compound & symmetry & case & method & remark & volume [Å³/atom] & measured \\
\hline
Ga5P4Sb & R3m & at 4.5 GPa & SG4 & - & 20.3 & - \\
half-Heusler NaZnSb & - & - & GGA-PBEsol & - & 22.7 & NaZnSb (P4/nmm): volume 24.61 Å³/atom (diffraction) \\
InGa$_5$BAs$_7$ & R3m & - & PET-OMAD-S (machine-learned potential) & - & 22.1 & - \\
HfPd$_2$Si & P6$_3$/mmc & - & PET-MAD-S 1.6 (machine-learned potential) & - & 16.1 & - \\
AuNi$_2$Zn & I$\bar{4}$m2 & - & r²SCAN & - & 12.8 & - \\
Co$_4$P$_4$SeS$_3$ & R3 & - & HSE & - & 13.3 & - \\
PdSnF6 & R-3 & +1.5% biaxial strain in the (0001) plane & r²SCAN & doubtful: two programs disagree under PBEsol & 14.9 & - \\
WPt$_2$Cu & Cmmm & - & r²SCAN & - & 14.4 & - \\
In$_3$AlAs$_2$Sb$_2$ & Cmm2 & - & PET-OMAD-S (machine-learned potential) & - & 29.9 & - \\
Pt$_2$RhAl & P4/mmm & - & r2SCAN-L & - & 14.6 & - \\
Ge$_3$H$_{12}$GaN & R3m & - & PET-MAD-S 1.6+D3(BJ) (machine-learned potential) & - & 13.0 & - \\
ScHfZr$_3$ & Cm & biaxially strained by +2.4% in the (001) plane & HSE & - & 24.1 & - \\